Computed values

* delafossite silver aluminium oxide (R-3m, No. 166): r2SCAN+rVV10 energy at which optical absorption first reaches 10 per micrometre 3.319 eV, reflectance at 589 nm 17.86 %, real refractive index (589 nm) 2.464, extinction coefficient k at 589 nm 0.000, real refractive index (193 nm) 0.955, extinction coefficient k at 193 nm 1.112
* KAlSeS (C2, No. 5): GGA-PBEsol energy at which optical absorption first reaches 10 per micrometre 4.020 eV, reflectance at 589 nm 14.85 %, real refractive index (589 nm) 2.254, extinction coefficient k at 589 nm 0.000, real refractive index (193 nm) 2.299, extinction coefficient k at 193 nm 1.745
* Ba2GeAs2 (P21/c): HSEsol energy at which optical absorption first reaches 10 per micrometre 1.636 eV, reflectance at 589 nm 35.48 %, real refractive index (589 nm) 3.675, extinction coefficient k at 589 nm 0.963, real refractive index (193 nm) 1.508, extinction coefficient k at 193 nm 1.982
* LiAg2PSe4 (I-42m, No. 121): M06-SX energy at which optical absorption first reaches 10 per micrometre 2.768 eV, reflectance at 589 nm 22.56 %, real refractive index (589 nm) 2.809, extinction coefficient k at 589 nm 0.031, real refractive index (193 nm) 2.268, extinction coefficient k at 193 nm 1.217
* SrYLuF8 (C2, No. 5): DD-PBE0 energy at which optical absorption first reaches 10 per micrometre 12.85 eV, reflectance at 589 nm 3.434 %, real refractive index (589 nm) 1.455, extinction coefficient k at 589 nm 0.000, real refractive index (193 nm) 1.500, extinction coefficient k at 193 nm 0.000
* ordered AgAlS0.5Se1.5 (C2, No. 5): HSEsol energy at which optical absorption first reaches 10 per micrometre 3.855 eV, reflectance at 589 nm 19.04 %, real refractive index (589 nm) 2.548, extinction coefficient k at 589 nm 0.000, real refractive index (193 nm) 2.375, extinction coefficient k at 193 nm 1.470
* ordered Lu2Sn1.5Ge0.5O7 (R-3m, No. 166): r²SCAN energy at which optical absorption first reaches 10 per micrometre 5.206 eV, reflectance at 589 nm 11.70 %, real refractive index (589 nm) 2.040, extinction coefficient k at 589 nm 0.000, real refractive index (193 nm) 2.495, extinction coefficient k at 193 nm 0.344
* zinc diphosphide (ZnP2) (Pna2_1, No. 33): GGA-PBEsol energy at which optical absorption first reaches 10 per micrometre 2.237 eV, reflectance at 589 nm 36.84 %, real refractive index (589 nm) 4.059, extinction coefficient k at 589 nm 0.331, real refractive index (193 nm) 1.578, extinction coefficient k at 193 nm 2.712 [lab value: ZnP2 (P41212): refractive index 3.28 (single crystal, at 632.8 nm, in the basal plane, 293 K)]
* VGeO4 (I4_1md, No. 109): HSE energy at which optical absorption first reaches 10 per micrometre 4.424 eV, reflectance at 589 nm 15.78 %, real refractive index (589 nm) 2.318, extinction coefficient k at 589 nm 0.000, real refractive index (193 nm) 1.933, extinction coefficient k at 193 nm 1.128
* InGaTe3 (Cmc2_1, No. 36): r2SCAN+D3(BJ) energy at which optical absorption first reaches 10 per micrometre 1.747 eV, reflectance at 589 nm 37.92 %, real refractive index (589 nm) 3.948, extinction coefficient k at 589 nm 0.978, real refractive index (193 nm) 1.377
* Al3Ga3N5P (P1, No. 1): GGA-PBEsol energy at which optical absorption first reaches 10 per micrometre 3.602 eV, reflectance at 589 nm 21.98 %, real refractive index (589 nm) 2.761, extinction coefficient k at 589 nm 0.110, real refractive index (193 nm) 2.686, extinction coefficient k at 193 nm 1.896
* Al6N5P (R3): B1WC energy at which optical absorption first reaches 10 per micrometre 5.006 eV, reflectance at 589 nm 15.13 %, real refractive index (589 nm) 2.273, extinction coefficient k at 589 nm 0.000, real refractive index (193 nm) 2.825, extinction coefficient k at 193 nm 0.855
* ordered Zn0.2Cd0.8Se0.4S0.6 (C2, No. 5): r²SCAN energy at which optical absorption first reaches 10 per micrometre 3.059 eV, reflectance at 589 nm 20.24 %, real refractive index (589 nm) 2.613, extinction coefficient k at 589 nm 0.224, real refractive index (193 nm) 2.100, extinction coefficient k at 193 nm 1.835
* Sb4SiSe7S (R3m, No. 160): r²SCAN energy at which optical absorption first reaches 10 per micrometre 1.724 eV, reflectance at 589 nm 40.61 %, real refractive index (589 nm) 4.376, extinction coefficient k at 589 nm 0.755, real refractive index (193 nm) 1.215, extinction coefficient k at 193 nm 1.791
* KAlS2 (C2/c, No. 15): AM05 energy at which optical absorption first reaches 10 per micrometre 4.547 eV, reflectance at 589 nm 12.15 %, real refractive index (589 nm) 2.070, extinction coefficient k at 589 nm 0.000, real refractive index (193 nm) 2.530, extinction coefficient k at 193 nm 1.240
* ordered Hg0.2Zn0.8S0.2Te0.8 (F222, No. 22): GGA-PBEsol energy at which optical absorption first reaches 10 per micrometre 1.697 eV, reflectance at 589 nm 32.65 %, real refractive index (589 nm) 3.496, extinction coefficient k at 589 nm 0.741, real refractive index (193 nm) 1.406, extinction coefficient k at 193 nm 2.374
* BaCaAl4O8 (Pm): DD-r2SCANH energy at which optical absorption first reaches 10 per micrometre 8.201 eV, reflectance at 589 nm 6.540 %, real refractive index (589 nm) 1.687, extinction coefficient k at 589 nm 0.000, real refractive index (193 nm) 1.834, extinction coefficient k at 193 nm 0.000
* Sr2Sn3O8 (C2/m, No. 12): GGA-PBEsol energy at which optical absorption first reaches 10 per micrometre 3.888 eV, reflectance at 589 nm 11.94 %, real refractive index (589 nm) 2.056, extinction coefficient k at 589 nm 0.000, real refractive index (193 nm) 2.316, extinction coefficient k at 193 nm 0.607
* β-tellurium(VI) oxide: GGA-PBEsol energy at which optical absorption first reaches 10 per micrometre 2.431 eV, reflectance at 589 nm 21.46 %, real refractive index (589 nm) 2.697, extinction coefficient k at 589 nm 0.262, real refractive index (193 nm) 2.000, extinction coefficient k at 193 nm 0.461
* NaCd2InS4 (I-42m, No. 121): GGA-PBEsol energy at which optical absorption first reaches 10 per micrometre 2.741 eV, reflectance at 589 nm 19.73 %, real refractive index (589 nm) 2.570, extinction coefficient k at 589 nm 0.252, real refractive index (193 nm) 2.092, extinction coefficient k at 193 nm 1.500
* ZnAs2 (Pna21): mBJ energy at which optical absorption first reaches 10 per micrometre 2.144 eV, reflectance at 589 nm 35.92 %, real refractive index (589 nm) 3.947, extinction coefficient k at 589 nm 0.408, real refractive index (193 nm) 1.717, extinction coefficient k at 193 nm 2.509
* barium dioxide (BaO2) (Pnma, No. 62): GGA-PBEsol energy at which optical absorption first reaches 10 per micrometre 4.034 eV, reflectance at 589 nm 10.06 %, real refractive index (589 nm) 1.929, extinction coefficient k at 589 nm 0.000, real refractive index (193 nm) 2.236, extinction coefficient k at 193 nm 0.480 [lab value: BaO2 (I4/mmm): refractive index 1.85 (at 589 nm, greatest principal value)]
* ordered Sc0.75Ga0.25N (P-43m, No. 215): HSE energy at which optical absorption first reaches 10 per micrometre 4.434 eV, reflectance at 589 nm 16.75 %, real refractive index (589 nm) 2.385, extinction coefficient k at 589 nm 0.000, real refractive index (193 nm) 2.490, extinction coefficient k at 193 nm 1.471
* NaAg5As2S8 (Pm, No. 6): M08-HX energy at which optical absorption first reaches 10 per micrometre 4.822 eV, reflectance at 589 nm 13.86 %, real refractive index (589 nm) 2.186, real refractive index (193 nm) 2.623, extinction coefficient k at 193 nm 0.518